First-principles data

InAl2Sb3 (space group I-4m2) by r2SCAN → volume 31.3 Å³ per atom
MnTiF6 (space group Fm-3m), -1% uniaxial strain along [111] by r2SCAN → volume 15.5 Å³ per atom
Rb2PbCd2Te4 (space group C2/m) by HISS → volume 37.4 Å³ per atom
La3GeSe2 (space group C2/m) by PET-OMAD-S (machine-learned potential) → volume 28.4 Å³ per atom
Cr2InB2 (space group Cmmm) by HSE06 → volume 10.5 Å³ per atom
La2PdGe (space group Amm2) by PBEsol → volume 25.4 Å³ per atom
Pb3Sn3S2Se4 (space group P-3m1), +0.75% uniaxial strain along [1-100] by HISS+SOC → volume 26.9 Å³ per atom
LiTlZrF6 (space group P312), +3% biaxial strain in the (0001) plane by PBEsol → volume 17.5 Å³ per atom
InAl5P4As2 (space group P3m1) by r2SCAN → volume 22.1 Å³ per atom
tetragonal SiS2 (space group I-42d), -0.8% biaxial strain in the (001) plane by LDA → volume 20.3 Å³ per atom; vs measured: unstrained SiS2 (I-42d): volume = 21.34 Å³/atom (diffraction)
Na2InGaTe4 (space group I-4), at 8 GPa by HSEsol → volume 26.3 Å³ per atom
BaZn3In (space group I4mm) by vdW-DF3-opt2 → volume 23.5 Å³ per atom
NiCu2Sn4 (space group C2/m), -1% uniaxial strain along [001] by r²SCAN+rVV10 → volume 18.6 Å³ per atom
NaMnCl3 (space group R-3), -1.5% biaxial strain in the (11-20) plane by SevenNet-l3i5 (machine-learned potential) → volume 23.6 Å³ per atom; vs measured: unstrained NaMnCl3 (R-3): volume = 23.36 Å³/atom (diffraction)
Li2Ca2BrCl5 (space group P1) by SevenNet-0 (machine-learned potential) → volume 25.1 Å³ per atom
ZnCdSe2 (space group Cm) by r2SCAN → volume 25.7 Å³ per atom
Ca2RhN2 (space group I4/mmm) by SevenNet-l3i5 (machine-learned potential) → volume 16.1 Å³ per atom
wolframite-type MgWO4 (space group P2/c), -0.8% biaxial strain in the (001) plane by PET-OMAD-S (machine-learned potential) → volume 10.9 Å³ per atom; vs measured: unstrained MgWO4 (P2/c): volume = 11.00 Å³/atom (diffraction)
InGa3PSb2As (space group Pmm2), -2% uniaxial strain along [001] by SevenNet-l3i5 (machine-learned potential) → volume 27.1 Å³ per atom
MgHgTe2 (space group Pmn2_1), at 4 GPa by HSE06 (remark: doubtful: two programs disagree under PBEsol) → volume 31.7 Å³ per atom
Ru3Zn (space group P4/mmm) by r2SCAN → volume 13.5 Å³ per atom
Sr2SSe (space group R3m) by r2SCAN → volume 29.5 Å³ per atom
HfAgGa2 (space group P4/mmm) by HSE06 → volume 17.4 Å³ per atom
Be2CdHgSe4 (space group I-4) by r2SCAN → volume 22.3 Å³ per atom
FrPdSe2 (space group Cmcm) by HSE06 → volume 42.5 Å³ per atom
VCo (space group P2/m) by HSE06 → volume 11.3 Å³ per atom
BaCaMg (space group I4mm), +1% biaxial strain in the (110) plane by MS1 → volume 43.4 Å³ per atom
AlN (space group P4_2/mnm) by PET-MAD-S 1.6+D3(BJ) (machine-learned potential) → volume 10.7 Å³ per atom; vs measured: AlN (P63mc): volume = 10.43 Å³/atom (diffraction)
TaPd (space group P4/mmm) by AM05 → volume 15.7 Å³ per atom
Ga4AlP3As2 (space group R3m) by PBEsol → volume 21.2 Å³ per atom
Zn4Cu (space group I4/mmm) by BEEF-vdW → volume 14.7 Å³ per atom
MgBeGe2P4 (space group I-4), -3.6% biaxial strain in the (001) plane by LDA → volume 18.4 Å³ per atom